Experiment gives AlP (F-43m) a density of 2.42 g/cm³. With PBEsol, we obtain for AlP (space group P-6m2) a D_calc of 2.927 g/cm³, a ⟨d_NN⟩ of 2.544 angstrom, a cell length a of 3.538 angstrom, a c of 3.033 angstrom and a minimum nearest-neighbour distance for Al of 2.544 angstrom. With PBEsol, we obtain for Pb2ScTaO6 (space group Amm2) a D_calc of 8.989 g/cm³, a ⟨d_NN⟩ of 2.040 angstrom, a cell length a of 8.086 angstrom, a b of 5.762 angstrom, a c of 5.839 angstrom and an average distance from the Ta site to its 4 nearest neighbors of 1.926 angstrom. Measurements on Lu2O3 (Ia-3) find a density of 9.41 g/cm³. With PBE, we obtain for monoclinic Lu2O3 (space group C2/m) a D_calc of 9.945 g/cm³, a ⟨d_NN⟩ of 2.206 angstrom, a cell length a of 13.94 angstrom, a b of 3.422 angstrom, a c of 8.505 angstrom and a lattice parameter β (conventional cell) of 100.6 deg. Calculations on orthorhombic PbSrZr2O6 (space group Amm2) with PBEsol yield a D_calc of 6.641 g/cm³, a ⟨d_NN⟩ of 2.124 angstrom, a cell length a of 8.257 angstrom, a b of 5.839 angstrom, a c of 5.946 angstrom and an average distance from the Pb site to its 12 nearest neighbors of 2.976 angstrom. With PBEsol, we obtain for rhombohedral CdBeSSe (space group R3m) a D_calc of 4.692 g/cm³, a ⟨d_NN⟩ of 2.283 angstrom, a cell length a of 3.810 angstrom, a c of 19.63 angstrom and an average distance from the Be site to its 4 nearest neighbors of 2.254 angstrom. With PBEsol, we obtain for tetragonal LiCu4PSb2 (space group P4/mmm) a D_calc of 5.549 g/cm³, a ⟨d_NN⟩ of 2.433 angstrom, a cell length a of 3.669 angstrom, a c of 11.91 angstrom and an average distance from the Sb site to its 5 nearest neighbors of 2.644 angstrom. With PBE, we obtain for Ca2TiSnO6 (space group Amm2) a D_calc of 4.078 g/cm³, a ⟨d_NN⟩ of 2.009 angstrom, a cell length a of 3.776 angstrom, a b of 7.638 angstrom, a c of 9.677 angstrom and an average distance from the Ca site to its 8 nearest neighbors of 2.606 angstrom. Calculations on orthorhombic InPbI3 (space group Cmcm) with PBEsol yield a D_calc of 5.964 g/cm³, a ⟨d_NN⟩ of 3.226 angstrom, a cell length a of 4.566 angstrom, a b of 14.77 angstrom, a c of 11.61 angstrom and an average distance from the In site to its 8 nearest neighbors of 3.579 angstrom. Calculations on orthorhombic Ga3Y2Sb5 (space group Imm2) with PBEsol yield a D_calc of 5.607 g/cm³, a ⟨d_NN⟩ of 2.708 angstrom, a cell length a of 4.496 angstrom, a b of 20.26 angstrom, a c of 6.475 angstrom and an average distance from the Y site to its 4 nearest neighbors of 3.067 angstrom. In the lab, ZrO2 (P21/c) shows a density of 5.65 g/cm³ (monoclinic) and a = 5.148, b = 5.203, c = 5.316 Å (on the paper's own axes). Calculations on m-zirconium(IV) oxide with PBE yield a D_calc of 5.668 g/cm³, a ⟨d_NN⟩ of 2.095 angstrom, a cell length a of 5.192 angstrom, a b of 5.244 angstrom, a c of 5.380 angstrom and a lattice parameter β (conventional cell) of 99.66 deg. Calculations on orthorhombic MoSeTe (space group Pmn21) with PBE yield a D_calc of 7.695 g/cm³, a ⟨d_NN⟩ of 2.593 angstrom, a cell length a of 3.397 angstrom, a b of 5.821 angstrom, a c of 6.602 angstrom and an average distance from the Mo site to its 6 nearest neighbors of 2.630 angstrom. Measurements on CdSe (F-43m) find a density of 5.67 g/cm³ (zincblende) and a = 6.07 Å (cubic). Calculations on zinc-blende CdSe (space group F-43m) with r2SCAN yield a D_calc of 5.495 g/cm³, a ⟨d_NN⟩ of 2.658 angstrom, a cell length a of 6.139 angstrom and an average distance from the Cd site to its 4 nearest neighbors of 2.658 angstrom. With PBE+D3(BJ), we obtain for Zr4S2Se3Te3 (space group P3m1) a D_calc of 5.742 g/cm³, a ⟨d_NN⟩ of 2.703 angstrom, a cell length a of 3.711 angstrom, a c of 25.42 angstrom and an average distance from the Zr site to its 6 nearest neighbors of 2.746 angstrom. In experiments on unstrained ZnTe (zincblende, F-43m), the density is 5.65 g/cm³ (300 K). With PBEsol, we obtain for ZnTe (space group F-43m) (+3% biaxial strain in the (001) plane) a D_calc of 5.616 g/cm³, a ⟨d_NN⟩ of 2.649 angstrom, a distance from tellurium to the closest atom in its first coordination shell of 2.649 angstrom, a longest Te bond length in the first coordination shell of 2.649 angstrom and a strain component in the direction normal to (001) of -3.542 %. Calculations on cubic ScMg2TaS6 (space group Fm-3m) with PBE yield a D_calc of 3.383 g/cm³, a ⟨d_NN⟩ of 2.610 angstrom, a cell length a of 9.714 angstrom and an average distance from the Mg site to its 12 nearest neighbors of 3.435 angstrom. With PBE, we obtain for trigonal Li2F (space group P-3m1) a D_calc of 1.496 g/cm³, a ⟨d_NN⟩ of 2.039 angstrom, a cell length a of 2.887 angstrom, a c of 5.055 angstrom and an average distance from the Li site to its 3 nearest neighbors of 2.039 angstrom.